DFT results

formula, space group, system, method, result, experimental value
LuMn6Sn6, P6/mmm, -, DFT-PBEsol, density of states within about 0.4 eV of the Fermi level 0.583 states/eV per atom; spin polarisation near the Fermi level -9.30 %; largest spin moment on one atom 2.257 μB, "ordered moment = 2.14 μB (for Mn, 2 K, neutron diffraction)"
La2TaNbO8, C2, "As substituting for O (site 1 of 4), 1 in 16", DFT-PBEsol, substitution energy 7.35 eV, -
cobalt pyrovanadate (Co2V2O7), C2/m, "(010) facet, thickness t = 8.5 Å", HSEsol, calculated band gap 3.28 eV, -
SrPbZn2O2S2, P3m1, "2D slab, 1L", TASK, hole mass (harmonic mean over directions) 0.434 m_e, -